DFT results

- Sr2MgIrO6 in #87: HSE06 ΔE_f -2.1 eV atom⁻¹
- calcium difluoride (CaF2) in #123: r2SCAN ΔE_f -4.0 eV atom⁻¹ [experiment: CaF2 (Fm-3m): formation enthalpy = -290.3 kcal/mol]
- BNH3F3 in #160: r2SCAN+rVV10 ΔE_f -1.9 eV atom⁻¹ [experiment: BNH3F3 (Pbca): formation enthalpy = -1353.9 kJ/mol (single crystal, 298 K)]
- chalcopyrite-type zinc germanium diphosphide: r2SCAN+rVV10 ΔE_f -0.3 eV atom⁻¹ [experiment: formation enthalpy = -96.7 kJ/mol]
- BaNiN in #62: r2SCAN ΔE_f -0.6 eV atom⁻¹
- HfTiSe3 in Pnma: r2SCAN+rVV10 ΔE_f -1.4 eV atom⁻¹
- Mn2PtO6 in #136: r2SCAN ΔE_f -1.5 eV atom⁻¹
- NiIn2Te4 in #164: r2SCAN+rVV10 ΔE_f -0.3 eV atom⁻¹
- HfTaN3 in Ibca: r2SCAN ΔE_f -1.6 eV atom⁻¹
- triuranium silicide (U3Si) in #131, spin-paired calculation: r2SCAN ΔE_f 0.0 eV atom⁻¹ [experiment: U3Si (I4/mcm): formation enthalpy = -100 kJ/mol, or -0.27 eV/atom (fluorine bomb calorimetry)]
- AlHfVO6 in #33: r2SCAN ΔE_f -3.1 eV atom⁻¹
- SiTeO5 in #19: r2SCAN+rVV10 ΔE_f -1.9 eV atom⁻¹
- Fe3Ga2Te6 in #164: r2SCAN ΔE_f -0.1 eV atom⁻¹
- Al4TaNb3O16 in #3: r2SCAN ΔE_f -3.1 eV atom⁻¹
- trizinc dinitride (Zn3N2) in #51, spin-paired calculation: r2SCAN ΔE_f 0.0 eV atom⁻¹ [experiment: Zn3N2 (cubic D5_3 type, Ia-3): formation enthalpy = -22.2 kJ/mol (298 K)]
- BaY2SnSe6 in #58: r2SCAN ΔE_f -1.6 eV atom⁻¹